DFT results

Crystal  Space group  System  Theory  Remark  net magnetization [μB per atom]  expt.
tetragonal Ni2CuIn  P4/mmm, #123  lattice fixed to that of Pd2CuIn  PBEsol  -  0.00  -
full-Heusler MnFe2Si  -  under +3.6% shear between [110] and [001]  HSE06  doubtful: the cells may be in different spin or electronic states, so their differences needn't come from the stated change  2.22  unstrained MnFe2Si (Fm-3m): saturation moment per atom = 0.4625 μB (2 K, spontaneous magnetization)
orthorhombic FeMg2  Cmcm, #63  -  LDA  -  0.75  -
monoclinic OsAlO4  P2_1/c, #14  -  LDA  -  0.08  -